Calculated properties

According to PBE, YAlGa6N8 (C2/m) (remark: doubtful: the gap is so narrow that the bands may be crossed or inverted) has a calculated electronic band gap of 0.10 eV.
At the r²SCAN level, Sr3Mg3N4 (P2/m) (with the lattice vectors of Ca3Mg3N4) shows a calculated electronic band gap of 0.31 eV.
According to HSE06@PBE, LuGaAl2O6 (R3) has a calculated electronic band gap of 5.63 eV.
At the PBE level, Zr6HfGeO16 (C2) shows a calculated electronic band gap of 4.11 eV.
At the PBEsol+U level, KBiTi2O6 (Pmm2) shows a calculated electronic band gap of 2.99 eV. When K0.5Bi0.5TiO3 (alloy, P4mm) is measured, the optical gap is 3.01 eV (ceramic, direct-gap Tauc plot, UV-visible Tauc plot).
According to PBEsol, diaspore-type GaHO2 has a calculated electronic band gap of 3.16 eV. When GaHO2 (Pnma) is measured, the band gap is 4.9 eV (nanostructure, UV-vis absorption).
According to HSE06@PBE, rhombohedral BiAlO3 (R3c) (at 2.5 GPa) has a calculated electronic band gap of 4.02 eV.
According to PBE, CoPtNi2 (P4mm) has a calculated electronic band gap of 0.00 eV.
At the HSE06@PBE level, InAl2N3 (P3m1) (on the lattice of GaAl2N3) shows a calculated electronic band gap of 2.66 eV.
According to PBE, C3Si2 (R3m) (-1% (11-20) biaxial strain) has a calculated electronic band gap of 0.24 eV.
At the HSE06 level, Y6ScInN8 (R-3m) shows a calculated electronic band gap of 1.35 eV.
At the GW (G0W0 from LDA) level, AlBN2 (P-6m2) (at 1 GPa) shows a calculated electronic band gap of 3.64 eV.
At the PBEsol level, HfPtS2Se2 (Pm) (under uniaxial strain of -2% in the [010] direction) shows a calculated electronic band gap of 0.32 eV.
At the PBE level, wurtzite ZnSe (P63mc) (started as wurtzite) shows a calculated electronic band gap of 1.21 eV. In experiments on it, the band gap is 2.8 eV (wurtzite, 300 K, direct).
According to PBE, Ag3Cu3Sn2 (Pm) (+2% (001) biaxial strain) has a calculated electronic band gap of 0.00 eV.
According to HSEsol, GeZnSSe (Pmm2) has a calculated electronic band gap of 0.00 eV.
According to GW (G0W0 from PBE), Tl3AsSe2S (Cm) (under uniaxial strain of +1.6% in the [001] direction) has a calculated electronic band gap of 1.46 eV.
At the r2SCAN+rVV10 level, η-Hf3N2 (+2% (0001) biaxial strain) shows a calculated electronic band gap of 0.00 eV.
At the optB88-vdW level, SnGe7Te8 (Cm) shows a calculated electronic band gap of 0.63 eV.
According to PBE0@PBE, Ba3WO6 (tribarium tungstate) (R-3) (+1.6% (0001) biaxial strain, out-of-plane dimension fixed) has a calculated electronic band gap of 5.37 eV.
According to PBE0, Pb3SnTi2O9 (Cm) (under uniaxial strain of +0.5% in the [010] direction) (remark: doubtful: the cell may not be fully relaxed) has a calculated electronic band gap of 4.28 eV.
At the PBE0 level, rutile SnO2 (P42/mnm) shows a calculated electronic band gap of 3.74 eV. In experiments on it, the band gap is 3.6 eV (bulk).
At the PBEsol level, Mg2HgZnTe4 (Cm) shows a calculated electronic band gap of 0.88 eV.
At the RPBE level, Si2CGe (R3m) (+4.5% (0001) biaxial strain, out-of-plane dimension fixed) shows a calculated electronic band gap of 0.00 eV.
According to HSE06@PBE, MoSeS (molybdenum sulfide selenide) (P-6m2) has a calculated electronic band gap of 0.86 eV. As measured, MoSeS (P3m1) has an optical gap of 1.78 eV (film, 1 layer, 0 K, photoluminescence of the neutral exciton).
At the PBE level, Ge3SiO8 (Cmmm) shows a calculated electronic band gap of 1.87 eV.
At the PBE level, Pb4As (I4/mmm) (under +1.5% shear between [100] and [001]) shows a calculated electronic band gap of 0.00 eV.
At the LDA level, kochkarite (PbBi4Te7) (P-3m1) (under uniaxial strain of +2.4% in the [11-20] direction) shows a calculated electronic band gap of 0.21 eV. As measured, unstrained PbBi4Te7 (P-3m1) has a band gap of 0.2 eV.
According to HSE06@PBE, W4S7Te (Cm) (under uniaxial strain of -0.8% in the [100] direction) has a calculated electronic band gap of 1.34 eV.
According to GW (G0W0 from PBE), ScInGaAlO6 (R3) (+3% (0001) biaxial strain) has a calculated electronic band gap of 4.26 eV.
According to PBEsol, monoclinic potassium hexachlorostannate has a calculated electronic band gap of 2.85 eV.
At the PBE level, Pb6OTe5 (C2/m) shows a calculated electronic band gap of 0.66 eV.